Calculated properties

cubic ytterbium boride YbB₆ (Pm3̄m, No. 221) by vdW-DF3-opt2 => ΔHf -0.41 eV per atom
wurtzite BeO (P63mc) by PBE+D3 => length of lattice vector a 2.690 Å, length of lattice vector c 4.370 Å [experimental value: a = 2.698, c = 4.377 Å (alpha, 298 K)]
hexagonal barium manganese oxide BaMnO₃ (P6₃mc, No. 186) by r2SCAN+D3 (remark: in its own antiferromagnetic order) => total magnetic moment per atom 0.00 μ_B/atom
chalcopyrite CdSnAs2 (I-42d) by r2SCAN => volume per atom 28.4 A^3/atom
cubic SrCl₂ by optB86b-vdW => length of lattice vector a 6.950 Å [experimental value: a = 6.971 Å (diffraction)]
TlTaS3 (Pnma) by r2SCAN0 => calculated minimum direct band gap 2.03 eV [experimental value: optical gap = 0.78 eV (at an unstated temperature)]
chernovite-(Y) (YAsO₄) by PBE => calculated band gap 3.91 eV
cubic Laves phase GdIr₂ by r2SCAN0 => ΔHf -0.87 eV per atom [experimental value: formation enthalpy = -210 kJ/mol (powder, direct synthesis calorimetry)]
cubic intermetallic TmZn (Pm3̄m, No. 221) by rev-vdW-DF2 => K0 69 GPa [experimental value: bulk modulus = 70.7 GPa (300 K)]
hexagonal lutetium cobalt boride LuCo₃B₂ (P6/mmm, No. 191) by BEEF-vdW => total magnetic moment per atom 0.00 μ_B/atom
cubic Yb (Fm3̄m, No. 225) by optB86b-vdW => length of lattice vector a 5.098 Å [experimental value: a = 5.46 Å (fcc, 298 K)]
YNiSi3 (Cmmm) by PBE+D3 => vL 7.24 km/s, transverse speed of sound 4.37 km/s, ΘD 571 K [experimental value: Debye temperature = 466 K (orthorhombic Cmmm, single crystal, calorimetric, thermal relaxation calorimetry)]
Cu (Fm-3m) by HSE06+D3 => C33 197 GPa, C44 106 GPa, C66 106 GPa [experimental value: C44 = 75 GPa (cubic, single crystal, 298 K), C66 = 75.2 GPa (single crystal)]
tetragonal thallium gallium telluride TlGaTe₂ (I4/mcm, No. 140) by r2SCAN+D4 => vL 2.60 km/s, transverse speed of sound 1.50 km/s, ΘD 156 K [experimental value: Debye temperature = 155 K (TlSe type)]
trigonal iron bromide FeBr₂ (P3̄m1, No. 164) by RPBE (remark: it relaxed far from the starting structure) => length of lattice vector a 3.817 Å, length of lattice vector c 7.879 Å [experimental value: a = 3.74 Å (CdI2 type)]
CsCl-type LaAg (Pm-3m) by PET-OMat (a learned potential that was trained on PBE), at its own relaxed structure and not DFT's => ΔHf -0.26 eV per atom
orthorhombic intermetallic HfAu₃ (Pmmn, No. 59) by r2SCAN+D3 => length of lattice vector a 4.796 Å, b-axis lattice constant 6.031 Å, length of lattice vector c 4.892 Å
monoclinic Sm₂O₃ by PBEsol => length of lattice vector a 14.115 Å, b-axis lattice constant 3.596 Å, length of lattice vector c 8.800 Å [experimental value: a = 14.16, b = 3.621, c = 8.84 Å (powder X-ray diffraction, on the paper's own axes)]
honeycomb Na₂IrO₃ by PBEsol => ΔHf -1.24 eV per atom
orthorhombic indium telluride In₄Te₃ (Pnnm, No. 58) by PBE0 => ΔHf -0.39 eV per atom [experimental value: formation enthalpy = -235.5 kJ/mol (powder, 298.15 K, bomb calorimetry of the reaction with Te to InTe)]
rhombohedral sodium indium oxide NaInO₂ (R3̄m, No. 166) by HSE06 => volume per atom 12.4 A^3/atom
Heusler Ru₂MnSi (Fm3̄m, No. 225) by AM05 => length of lattice vector a 5.836 Å [experimental value: a = 5.887 Å (powder)]
MnTiO₃-I, at the r2SCAN+U geometry by PBEsol with its own U and V => spin contribution to the Mn magnetic moment 4.18 Bohr magnetons [experimental value: ordered moment = 4.529 μB (for Mn, 5 K, neutron powder diffraction)]
Na2ZnGe2Se6 (I4/mcm), on the r2SCAN+rVV10 structure by G0W0@r2SCAN, plus r2SCAN's shift by spin-orbit coupling => calculated band gap 2.75 eV [experimental value: Na2ZnGe2Se6 (tetragonal): band gap = 2.36 eV]
triclinic NaYbP₂S₆ (P1̄, No. 2) by r2SCAN+rVV10 => volume per atom 21.9 A^3/atom
tetragonal thallium cadmium iodide Tl₄CdI₆ (P4/mnc, No. 128), lattice parameters and atomic positions from r2SCAN+rVV10 by G0W0@PBE => calculated band gap 3.03 eV [experimental value: band gap = 2.8 eV (direct)]
orthorhombic beryllium aluminum oxide BeAl₂O₄ (Pnma, No. 62) by PBE => b-axis lattice constant 5.529 Å, length of lattice vector c 4.463 Å [experimental value: a = 9.404, b = 5.476, c = 4.427 Å (diffraction, on the paper's own axes)]
scheelite-type BaWO4 (I41/a) by PBE => isotropic shear modulus 23.5 GPa, polycrystalline elastic modulus E 61.8 GPa, isotropic Poisson's ratio 0.313, C11 87.9 GPa, C12 46.6 GPa, C13 38.5 GPa
geikielite (MgTiO3) (R-3) by AM05 (remark: without LO-TO splitting) => ω_max(Γ) 701 cm^-1 [experimental value: highest zone-centre phonon = 714 cm⁻¹ (powder, 293 K, Raman spectroscopy)]
orthorhombic CsPbI₂Br (Pnma, No. 62) by AM05 => ΔHf -1.09 eV per atom
chalcopyrite ZnGeP₂ (I4̄2d, No. 122), using the r²SCAN-relaxed structure by TASK => calculated minimum direct band gap 2.16 eV [experimental value: smallest direct gap = 2.37 eV (chalcopyrite, 298 K)]
rhombohedral Bi₂Te₃ (R3̄m, No. 166), lattice parameters and atomic positions from r2SCAN+rVV10 by RPA => E_coh 2.59 eV per atom [experimental value: cohesive energy = 2.34 eV per atom (heats of formation)]